## molybdic anhydride-II, sheet, 1 layer thick
rev-vdW-DF2 results
conduction-band effective mass: 0.60 m₀

## SrSnP (space group P4/nmm), (100) surface, 4.3 Å film
PBEsol results
surface energy: 0.7 J/m²

## Mg3ZnO4 (space group Cmmm)
r2SCAN+rVV10 results
remark: doubtful: it includes the strain energy of another functional's geometry
E_f: -2.7 eV per atom

## monoclinic Y2Sc2AlInN6 (space group #10)
PBEsol results
incompressibility: 190 GPa

## rhombohedral NiPd (space group #166)
PET-OMat-S (machine-learned potential) results
E_f: 0.1 eV per atom

## VSn3O8 (space group Immm)
r2SCAN results
conduction-band effective mass: 2.96 m₀

## Pt3PdBi8 (space group R-3), (0001) surface, 3.9 Å film
PET-OMat-S (machine-learned potential) results
surface energy: 0.3 J/m²

## Sn2Ge3SiN8 (space group Cm)
optB88-vdW results
computed largest gap near E_F: 1.198 eV
computed electronic gap between occupied and empty levels: 1.198 eV

## rhombohedral ScInO3 (space group #148), (0001) slab, d_slab = 19.1 Å
SCAN results
VBM depth below vacuum: 6.4 eV

## B2 nickel monoaluminide, (110) slab, d_slab = 8.2 Å
PBEsol results
remark: doubtful: it includes the strain energy of another functional's geometry
surface energy: 1.8 J/m²

## trigonal CdZnSe2 (space group #156), (11-20) slab, d_slab = 8.4 Å
PBE results
mean NN distance: 2.490 Å
geometric slab thickness excluding atomic radii: 6.985 Å
shortest interatomic distance d_min: 2.408 Å

## NaYBi (space group I4/mmm)
r2SCAN results
average DOS within approximately ±0.4 eV of the Fermi level: 0.437 states/eV per atom

## hexagonal chromium(III) phosphide (CrP) (space group #194), (11-20) slab, d_slab = 6.0 Å
SevenNet-l3i5 (machine-learned potential) results
surface energy: 1.3 J/m²

## majindeite (Mg2Mo3O8), neutral O monovacancy (next to 2 Mg and 2 Mo), simulation box of 26 atoms
WC results
remark: doubtful: the average over energy may be far from the value at the Fermi level itself, and can even change the other way
average DOS within approximately ±0.4 eV of the Fermi level: 0.162 states/eV per atom

## trigonal NbSi3C4 (space group #156)
PBEsol results
elastic constant C33: 485.4 GPa
elastic constant C44: 50.23 GPa

## 1T-platinum disulphide (space group #164), substitutional I on the S site, 1/18 substitution
rev-vdW-DF2 results
lattice constant a: 3.592 Å
c lattice constant: 5.246 Å
average of the 3 shortest interatomic distances from the doping site: 2.730 Å
relative change in mean atomic volume: 5.503 %

## BP (space group P63/mmc), sheet, 4 layers
rVV10 results
electron affinity: 5.0 eV

## orthorhombic Cu2Ag2SO (space group #35)
BLYP results
E_f: -0.3 eV per atom

## tetragonal NiBNBi (space group #129)
PBE+D3(BJ) results
average DOS within approximately ±0.2 eV of the Fermi level: 0.228 states/eV per atom

## rock-salt hafnium(IV) carbide (space group #225), (001) slab, d_slab = 4.6 Å
PET-MAD-S 1.6 (machine-learned potential) results
surface energy: 1.9 J/m²
expt.: HfC (phase not stated): mean surface energy = 2.13 J/m² (1723 K, multiphase equilibrium)

## tetragonal RuIr (space group #123)
PBE results
average DOS within approximately ±0.2 eV of the Fermi level: 0.936 states/eV per atom
average v_F: 6.669 10⁵ m/s

## PdGa5 (space group I4/mcm)
PBEsol results
lattice constant a: 6.399 Å
c lattice constant: 9.944 Å
expt.: a = 6.435, c = 9.987 Å (powder XRD)

## tetragonal Hg2MgSeTe2 (space group #119), (100) slab, d_slab = 4.6 Å
LDA results
computed E_gap: 1.3 eV

## trigonal Cd2PI (space group #156), (11-20) slab, d_slab = 8.7 Å
revTPSS results
remark: doubtful: it includes the strain energy of another functional's geometry
surface energy: 0.2 J/m²